Calculated properties

Calculations on wurtzite InSb (space group P6_3mc, hexagonal) with PBEsol (remark: without LO-TO splitting) yield a maximum zone-center phonon frequency (no LO-TO splitting) of 175 1/cm. Experiment gives InSb (zincblende, F-43m) a highest zone-centre phonon of 179.6 cm⁻¹ (300 K, polarized micro-Raman).
With PET-MAD-S 1.6+D3(BJ) (machine-learned potential), we obtain for Sc3Se2SF3 (space group R32, rhombohedral) a wavenumber of the lowest-lying optical phonon at the Brillouin zone centre (negative if imaginary) of 80.17 1/cm.